Calculated properties

Measurements on Ba3GeS5 (Pnma) find a = 12.053, b = 9.55, c = 8.598 Å (296 K, diffraction, on the paper's own axes). orthorhombic Ba3GeS5 [Pnma, #62] was studied in DFT (r2SCAN), where its cell parameter a equals 12.148 Å, its b-axis length equals 9.633 Å and its lattice parameter c equals 8.708 Å.